Compound	Symmetry	Case	Functional	Remark	Result	lab value
Ti2Pb	Cmcm	-	DFT (r2SCAN)	-	lowest optical phonon at the zone centre (negative if imaginary) 70.04 cm⁻¹	-
magnesium cyanamide	I-4m2	-	DFT (r2SCAN)	-	lowest optical phonon at the zone centre (negative if imaginary) 177.8 cm⁻¹; mean electronic relative permittivity 2.714; long-wavelength refractive index (mean over directions) 1.647; birefringence (extraordinary less ordinary index) 0.418	-
ZrFeRhGa	F-43m	pressurized to 6 GPa	hybrid DFT (HSE06)	-	lowest optical phonon at the zone centre (negative if imaginary) 205.1 cm⁻¹	-
RbBeAs	P-6m2	-	MACE-MPA-0 (machine-learned potential)	-	lowest optical phonon at the zone centre (negative if imaginary) 83.42 cm⁻¹	-
Ba3Bi2	P-3m1	on the lattice of Sr3Bi2	DFT (r2SCAN)	-	lowest optical phonon at the zone centre (negative if imaginary) 53.76 cm⁻¹	-
ordered Mg0.25Cd0.75S	P3m1	-	DFT (PBEsol)	-	lowest optical phonon at the zone centre (negative if imaginary) 34.87 cm⁻¹; mean electronic relative permittivity 5.612; long-wavelength refractive index (mean over directions) 2.369	-
ilmenite NiTiO3	R-3	-	SevenNet-l3i5 (machine-learned potential)	not the ground state	lowest optical phonon at the zone centre (negative if imaginary) 167.7 cm⁻¹	-
aluminum niobate	I4_1md	-	DFT (PBEsol)	-	lowest optical phonon at the zone centre (negative if imaginary) 64.92 cm⁻¹; mean electronic relative permittivity 5.253; long-wavelength refractive index (mean over directions) 2.292; birefringence (extraordinary less ordinary index) -0.001	-
aluminum tantalate	Cmmm	-	SG4	-	lowest optical phonon at the zone centre (negative if imaginary) 108.9 cm⁻¹	-
BaPt2Zn3	P6/mmm	-	hybrid DFT (HSE06)	-	lowest optical phonon at the zone centre (negative if imaginary) 67.32 cm⁻¹	-
CZTS	P-42m	-	DFT (PBEsol)	-	lowest optical phonon at the zone centre (negative if imaginary) 68.71 cm⁻¹; mean lattice thermal conductivity at 300 K 13.24 W/(m K); lattice thermal conductivity across the c axis at 300 K 13.56 W/(m K); lattice thermal conductivity along the c axis at 300 K 12.60 W/(m K); mean lattice thermal conductivity at 300 K with a single isotope of each element 13.55 W/(m K)	Cu2ZnSnS4 (I-4): thermal conductivity 4.72 W/(m K) (300 K), thermal conductivity 5.1 W/(m K) (single crystal, 295 K, 3-omega method)
Ba2PdLi	R3m	-	PET-OMat-S (machine-learned potential)	-	lowest optical phonon at the zone centre (negative if imaginary) 44.20 cm⁻¹	-